{"formula": "Sc₄SnSb₂Se", "sg": "I4̄2m", "xc": "HSE12s", "calculated band gap [eV]": 1.02}
{"formula": "GeH₃Cl", "sg": "Cmc2₁", "case": "-1% biaxial strain in the (001) plane", "xc": "r2SCAN+D3(BJ)", "energy relative to the unstrained cell [meV/atom]": 0.137, "mean in-plane stress, positive in tension [GPa]": -0.146}
{"formula": "Ta₄SnC₂Se", "sg": "P6̄m2", "xc": "SevenNet-0 (machine-learned potential)", "elastic constant C44 [GPa]": 38.11, "Poisson's ratio (Hill average)": 0.373, "longitudinal speed of sound in a polycrystal [km/s]": 4.242, "transverse speed of sound in a polycrystal [km/s]": 1.911, "elastic Debye temperature [K]": 258.4}
{"formula": "Au₂Se", "sg": "Pn3̄m", "xc": "DFT (r2SCAN)", "hole mass (harmonic mean over directions) [m_e]": 0.697, "shear modulus (Hill average) [GPa]": 2.37, "Young's modulus (Hill average) [GPa]": 7.03, "elastic constant C11 [GPa]": 66.15, "elastic constant C12 [GPa]": 62.28}
{"formula": "WMoCo", "sg": "P3m1", "xc": "rSCAN", "net magnetic moment [μB per atom]": 0.52}
{"formula": "MoRu₂Co", "sg": "Pmm2", "xc": "DFT-PBEsol", "density of states within about 0.2 eV of the Fermi level [states/eV per atom]": 0.858}
{"formula": "PdSi2", "sg": "C2/m", "xc": "DFT (r2SCAN)", "volume [Å³ per atom]": 15.6}
{"formula": "SrBi₂O₆", "sg": "P3̄1m", "case": "at 2.5 GPa", "xc": "hybrid DFT (HSE06)", "volume [Å³ per atom]": 15.5, "experiment": "SrBi2O6 (P-31m) at ambient pressure: volume = 15.77 Å³/atom (diffraction)"}